periclase (magnesium monoxide) was studied in r²SCAN+D3(BJ) (remark: without LO-TO splitting), where its highest-frequency Γ mode without LO–TO splitting equals 413 cm-1. When MgO (Fm-3m) is measured, the highest zone-centre phonon is 396.5 cm⁻¹ (rocksalt, single crystal, 295 K, infrared reflectance).